Calculated properties

formula, space group, functional, phonon-limited resistivity at 300 K [μΩ cm], measured
B2 YTl, -, PBEsol+SOC, 43, -
orthorhombic BaNi2Si, "Pmmn, orthorhombic", DFT (r2SCAN), 18, -
Zr3Zn3C, Fd-3m, DFT (r2SCAN), 230, -
hexagonal YPt2B, "P6_222, hexagonal", DFT (r2SCAN), 68, -
cubic Sc3SnB, "Pm-3m, cubic", DFT (r2SCAN), 58, -
tetragonal LaOsSi3, "I4mm, tetragonal", DFT (r2SCAN), 32, -
orthorhombic PtSi, "Cmcm, orthorhombic", PBEsol+SOC, 26, PtSi (Pnma): resistivity 35 μΩ cm
CuAl2-type Ta2Ni, "I4/mcm, tetragonal", DFT (r2SCAN), 40, -
cubic ScRhSb, "F-43m, cubic", PBEsol+SOC, 29, -
cubic V6SnSb, "Pm-3, cubic", DFT (r2SCAN), 100, -
Zr5C4N, R-3m, DFT (r2SCAN), 21, -
cubic Co2MnGe, "Fm-3m, cubic", DFT (PBEsol), 11, "resistivity 48 μΩ cm (L21 Heusler, 295 K, four-point contact)"